compound & symmetry & system & functional & bulk modulus K [GPa] & observed \\
\hline
ordered AlP$_{0.75}$As$_{0.25}$ & Cm, monoclinic & - & GFN1-xTB (tight binding) & 70 & - \\
rock-salt lanthanum monotelluride & - & - & DFT (LDA) & 67 & bulk modulus = 60.6 GPa \\
Al2 N5 Sc1 Y2 & C2/m, monoclinic & - & PET-OMat-S (machine-learned potential) & 154 & - \\
ScLaTiAlO6 & R3 & - & SevenNet-l3i5 (machine-learned potential) & 160 & - \\
Ca2 Cl2 N2 Si1 & C2/m, monoclinic & at a pressure of 2 GPa & DFT (r2SCAN) & 57 & - \\
Ag2 Cu1 Ni3 & P3m1, trigonal & - & EAM (force field) & 117 & - \\
ordered InP$_{0.5}$As$_{0.5}$ & R3m, rhombohedral & - & DFT (PBE) & 54 & - \\
B2 Co1 Fe1 & I$\bar{4}$m2, tetragonal & - & PET-OMat-S (machine-learned potential) & 269 & - \\
ordered Sc$_{0.5}$In$_{0.5}$N & R$\bar{3}$m, rhombohedral & - & DFT (PBE) & 179 & - \\
gallium antimonide (GaSb) & - & - & PBE+D3(BJ) & 50 & bulk modulus = 57.92 GPa \\
Nb1 Ru2 Ti1 & P4/mmm, tetragonal & - & PET-OMat-S (machine-learned potential) & 217 & - \\
hcp magnesium & - & - & DFT (PBE) & 37 & bulk modulus = 35 GPa (hcp, 298 K) \\